Compound & Symmetry & System & observed & Method & Remark & Result \\
\hline
Hf3Co3GeSi2 & P-6 & on the lattice of Ti3Co3GeSi2 & - & r²SCAN & - & nearest-neighbor distance averaged over all atoms 2.415 Å; mean distance between the hafnium site and the 15 closest atoms 2.829 Å \\
Sr2WInO6 & Fm-3m & - & - & LDA & doubtful: the average over energy may be far from the value at the Fermi level itself, and can even change the other way & density of electronic states g(E) within roughly 0.2 eV on either side of the Fermi level 0.734 states/eV per atom \\
Ba$_2$CaN$_2$ & I4/mmm, No. 139 & - & - & GGA-PBEsol & - & volume 25 Å^3/atom \\
Ag$_2$NiO$_2$Se$_2$Sr$_2$ & I4/mmm, No. 139 & - & - & PBEsol+DMFT & - & largest screened d-shell local moment in the paramagnetic phase 1.645 μ_B; maximum equal-time d-shell moment 1.734 μ_B \\
Ag2CdSiS3Te & Cm & - & - & vdW-DF-cx & - & electron effective mass m* 0.14 m_e \\
Al$_7$AsP$_2$Sb$_4$ & R3m, No. 160 & - & - & r²SCAN & - & directional harmonic mean hole mass ⟨1/m$_h$*⟩⁻¹ 0.269 m_e \\
InO$_4$ScZn & R3m, No. 160 & (0001) biaxial strain, ε = -2% & - & WC & - & volume 12 Å^3/atom \\
AgIn$_2$Ni$_2$ & P3m1, No. 156 & - & - & HSE & - & volume 17 Å^3/atom \\
C$_3$H$_{20}$N$_4$O$_{10}$ & Fmm2, No. 42 & under 4 GPa & C3H20N4O10 (Fmm2) at ambient pressure: volume = 8.10 Å³/atom (diffraction) & r2SCAN+D3(BJ) & - & volume 7 Å^3/atom \\
TiMo2 & Fd-3m & - & - & GGA-PBEsol & - & Poisson's ratio ν$_H$ in the Hill approximation 0.354; polycrystalline longitudinal elastic wave velocity v$_l$ 6.077 km/s; isotropic aggregate V$_S$ 2.890 km/s; Debye temperature (elastic) 380.5 K \\
CdGe$_2$Mn$_3$ & P6/mmm, No. 191 & - & - & PBEsol+SOC & - & density of electronic states g(E) within roughly 0.2 eV on either side of the Fermi level 0.681 states/eV per atom; largest atomic spin magnetic moment 2.340 μ_B; largest orbital moment magnitude on any atom 0.014 μ_B \\
CaPt2As & I-42d & - & - & r²SCAN & - & crystal density 8.400 g/cc; nearest-neighbor distance averaged over all atoms 2.604 Å; a-axis lattice constant 4.962 Å; cell parameter along the c axis 16.23 Å; mean distance between the calcium site and the 12 closest atoms 3.465 Å \\
Cd$_2$Hg$_2$SeTe$_3$ & P3m1, No. 156 & - & - & GGA-PBEsol & - & volume 33 Å^3/atom \\
GaGeMn$_6$ & P4/mmm, No. 123 & - & - & GGA-PBEsol & not the ground state & magnetization M 1.2 μB/atom \\
Mo2As2P & Imm2 & Imm2 order with 10% unlike pairs & - & LDA & - & density of electronic states g(E) within roughly 0.4 eV on either side of the Fermi level 0.280 states/eV per atom \\
BiCa$_2$O$_6$Sc & Fm$\bar{3}$m, No. 225 & - & - & GGA-PBEsol & - & calculated band-gap energy 2.3 eV \\